{"formula": "Pd2TeS3", "sg": "P21", "xc": "PET-OMat-S (machine-learned potential)", "volume [Å³ per atom]": 19}
{"formula": "rutile VO2", "sg": "P42/mnm", "xc": "DFT (PBE)", "volume [Å³ per atom]": 10, "expt.": "volume 9.77 Å³/atom (diffraction)"}